First-principles data

PBE gives CoSn-type RhPb a net spin moment of 0.00 Bohr magnetons per atom.

PBE predicts that CrPt$_{2}$Zn$_{2}$ (I4mm) has a net spin moment of 0.00 Bohr magnetons per atom.

r2SCAN gives Pt$_{2}$CuGe (I4/mmm) a net spin moment of 0.00 Bohr magnetons per atom.

r2SCAN predicts that CsHfF$_{5}$ (P4/m) has a net spin moment of 0.00 Bohr magnetons per atom.

r2SCAN+rVV10 predicts that LiNbO3-type FeGaO3 (R3c) has a net spin moment of 0.00 Bohr magnetons per atom. Experiment gives FeGaO3 (orthorhombic Pc2_1n, Pna21) a saturation moment per atom of 0.09 μB (ceramic, 5 K, vibrating sample magnetometry).

r2SCAN+rVV10 gives Cd$_{3}$GaSb$_{3}$ (C222$_{1}$) a net spin moment of 0.00 Bohr magnetons per atom.

r2SCAN+rVV10 gives Rb4BaU3O12 (R-3m) a net spin moment of 0.00 Bohr magnetons per atom.

PBEsol gives HfNiSi (Pnma) a net spin moment of 0.00 Bohr magnetons per atom.

r2SCAN gives W2TeSeI2 (Imm2) a net spin moment of 0.00 Bohr magnetons per atom.

r2SCAN predicts that Ba$_{3}$Gd$_{4}$O$_{9}$ (R3) has a net spin moment of 0.00 Bohr magnetons per atom.

r2SCAN predicts that LaPd2Pt3 (P6/mmm) has a net spin moment of 0.00 Bohr magnetons per atom.

r2SCAN+rVV10 gives Be2As2O7 (Cm) a net spin moment of 0.00 Bohr magnetons per atom.